## Pb2Sc3 in R-3m, no. 166
r²SCAN-L results
formation energy from the elements: -0.26 eV atom⁻¹

## Rb2CdCl2Br2 in I4/mmm
DFT-PBEsol results
formation energy from the elements: -1.60 eV atom⁻¹

## In2MgSe4 in I-42m, no. 121
DFT (LDA) results
formation energy from the elements: -0.70 eV atom⁻¹

## O4SiZn2 in Cmmm, no. 65
DFT-PBEsol results
formation energy from the elements: -1.93 eV atom⁻¹
lab value: O4SiZn2 (R-3): formation enthalpy -1643 kJ/mol (298 K, Kubaschewski's thermochemical tables)